At the HSE06 level, BaSiN2 (Cmce) shows a theoretical smallest valence-to-conduction band separation at the same k-point of 4.28 eV. Experimentally, it has an optical gap of 4.1 eV (roughly, at an unstated temperature). According to HSE06, Mg2ScSbO6 (R3) has a theoretical smallest valence-to-conduction band separation at the same k-point of 5.79 eV. According to r2SCAN+U, Li2MnGeO4 (Pmn21) has a theoretical smallest valence-to-conduction band separation at the same k-point of 3.02 eV. According to HSE06, Ag2HgGeTeSe3 (P1) has a theoretical smallest valence-to-conduction band separation at the same k-point of 0.89 eV and a theoretical electronic band gap E_g with SOC included of 0.77 eV. According to HSE06, monoclinic AlNbO4 has a theoretical smallest valence-to-conduction band separation at the same k-point of 5.37 eV and a theoretical electronic band gap E_g with SOC included of 5.12 eV. According to HSE06, MgCdS2 (P-4m2) has a theoretical smallest valence-to-conduction band separation at the same k-point of 3.19 eV. At the HSE06 level, CuAl3P2Se2 (P-4m2) shows a theoretical smallest valence-to-conduction band separation at the same k-point of 1.90 eV. According to HSE06, CuPS (Pbcn) has a theoretical smallest valence-to-conduction band separation at the same k-point of 1.81 eV. At the HSE06 level, Sr(SCN)2 (C2/c) shows a theoretical smallest valence-to-conduction band separation at the same k-point of 5.05 eV. According to r2SCANh, ZnMoN2 (P63mc) has a theoretical smallest valence-to-conduction band separation at the same k-point of 2.04 eV, a theoretical electronic band gap E_g with SOC included of 0.54 eV, a theoretical density of 7.55 g/cc and a ΔE vs. competing phases of 6 meV/atom. At the HSE06 level, Mn2V3O8 (P63) shows a theoretical smallest valence-to-conduction band separation at the same k-point of 2.34 eV, a theoretical density of 4.50 g/cc and a ΔE vs. competing phases of 43 meV/atom. According to HSE06, Y3VO6 (R-3) has a theoretical smallest valence-to-conduction band separation at the same k-point of 3.11 eV, a theoretical density of 5.09 g/cc and a ΔE vs. competing phases of 14 meV/atom.